{"compound": "MnLi2Cl4", "space_group": "Cmmm", "method": "DFT-PBEsol", "magnetic moment [μ_B/atom]": 0.71}
{"compound": "CrLaO3", "space_group": "Pm-3m", "method": "DFT (LDA)", "remark": "not the ground state", "magnetic moment [μ_B/atom]": 0.60}
{"compound": "NbVO4", "space_group": "I41md", "system": "on the lattice of TiVO4", "method": "DFT-r2SCAN", "magnetic moment [μ_B/atom]": 0.33}
{"compound": "Mo2CrCN2", "space_group": "Imm2", "method": "DFT-PBEsol", "magnetic moment [μ_B/atom]": 0.38}
{"compound": "ordered MnS0.5Se0.5", "space_group": "R-3m", "system": "biaxially strained by +3.6% in the (11-20) plane", "method": "DFT-PBEsol", "remark": "not the ground state", "magnetic moment [μ_B/atom]": 2.16}
{"compound": "body-centered cubic Ir", "method": "r2SCAN+rVV10", "magnetic moment [μ_B/atom]": 0.76}
{"compound": "FeNi", "space_group": "Pm-3m", "method": "TPSS", "magnetic moment [μ_B/atom]": 1.76, "expt.": "Fe0.5Ni0.5 (alloy, Fm-3m): saturation moment per atom = 1.65 μB (magnetisation)"}
{"compound": "Co2Mo3Nb2Si", "space_group": "Ibam", "method": "DFT-PBE", "magnetic moment [μ_B/atom]": 0.00}
{"compound": "VLiNaO2", "space_group": "Cm", "system": "uniaxial strain ∥ [010]: +0.75%", "method": "DFT-PBE", "magnetic moment [μ_B/atom]": 0.00}
{"compound": "WV2TaO8", "space_group": "Cmm2", "system": "in the TaNb2WO8 lattice", "method": "DFT-r2SCAN", "magnetic moment [μ_B/atom]": 0.42}
{"compound": "Cr4CdMgSe8", "space_group": "F-43m", "system": "AFM, alternating (001) planes", "method": "PBEsol+U", "magnetic moment [μ_B/atom]": 0.00}
{"compound": "BiFeSrBaSe6", "space_group": "F-43m", "method": "DFT-PBE", "magnetic moment [μ_B/atom]": 0.34}
{"compound": "RuCr2AuO4", "space_group": "C2/m", "method": "AM05", "remark": "not the ground state", "magnetic moment [μ_B/atom]": 0.77}
{"compound": "TaTiPb2O6", "space_group": "P4/mmm", "system": "uniaxial strain ∥ [100]: +0.5%", "method": "DFT-PBEsol", "remark": "doubtful", "magnetic moment [μ_B/atom]": 0.06}
{"compound": "rhombohedral Cr2S3", "space_group": "R-3", "method": "DFT-PBE", "magnetic moment [μ_B/atom]": 0.00}
{"compound": "Ga4Eu", "space_group": "I4/mmm", "method": "LDA (VWN)", "magnetic moment [μ_B/atom]": 1.38, "expt.": "saturation moment per atom = 1.4 μB (BaAl4-type tetragonal, single crystal, in a saturating field, 2 K, isothermal magnetisation)"}